Calculated properties

Q: What does rev-vdW-DF2 give for B2 iron monoaluminide?
A: The volume per atom is 11.7 A^3/atom.
Experiment gives it a volume of 12.32 Å³/atom (diffraction).

Q: What does r²SCAN give for ordered Hf0.25Zr0.75P (P-3m1) (P-3m1 atomic arrangement with 20% mixed pairs)?
A: The formation energy from the elements is -1.53 eV per atom.

Task: estimate the GGA-PBEsol result for a sheet of As5P.
Answer: calculated smallest direct gap 0.262 eV

Q: What does PET-MAD-S 1.6 (machine-learned potential) give for Mg3Hg4Se7 (R3m)?
A: The lowest Γ-point phonon frequency excluding acoustic modes (imaginary reported as negative) is 15.65 1/cm.

Q: What does rev-vdW-DF2 give for GaAlSe3 (Cmc21) (+1% [001] uniaxial strain)?
A: The direction-averaged hole mass m_h (harmonic mean) is 0.645 mₑ, the E_strain is 0.758 meV per atom and the σ (uniaxial, tension positive) is 1.084 GPa.

Task: estimate the LDA result for antimony selenobromide (P63mc).
Answer: formation energy from the elements -0.55 eV per atom

Task: estimate the r2SCAN+D3(BJ) result for C18H10F2N2O4 (P-1).
Answer: volume per atom 9.9 A^3/atom
As measured, it has a volume of 10.92 Å³/atom (293 K, diffraction).

Q: What does HSE give for Sr2RuAlO6 (Fm-3m) ((001)-plane biaxial strain: -1%) (remark: not the ground state)?
A: The volume per atom is 11.2 A^3/atom.

Task: estimate the SevenNet-0 (machine-learned potential) result for Ti4FeRh (P4/mmm).
Answer: K_0 162 GPa

Q: What does r2SCAN+rVV10 give for silicon (Cmcm)?
A: The volume per atom is 15.8 A^3/atom.
When Si (Fd-3m) is measured, the volume is 20.02 Å³/atom (diffraction).

Task: estimate the GGA-PBEsol result for HfTaO4 (P4/nmm) (P = 10 GPa).
Answer: volume per atom 10.0 A^3/atom

Q: What does MACE-MPA-0 (machine-learned potential) give for LaAlO (P4/nmm) (remark: without LO-TO splitting)?
A: The highest Γ-point phonon frequency is 420 1/cm.

Q: What does evGW0@PBEsol give for Pb3CdS4 (P-43m)?
A: The strong-absorption onset (α = 10 μm⁻¹) is 2.643 eV, the reflectivity R(λ = 589 nm) is 23.84 %, the optical constant n at 589 nm is 2.908, the absorption index k at 589 nm is 0.013, the optical constant n at 193 nm is 1.420 and the absorption index k at 193 nm is 2.039.

Q: What does GGA-PBEsol give for Na2LiAg3C6 (R32)?
A: The volume per atom is 19.7 A^3/atom.

Q: What does r²SCAN give for Ba2CdSeO6 (Fm-3m)?
A: The calculated smallest direct gap is 0.497 eV.

Q: What does r²SCAN give for MgAl2Nb6C3 (Cm) (Cm atomic arrangement with 33% mixed pairs)?
A: The volume per atom is 15.0 A^3/atom.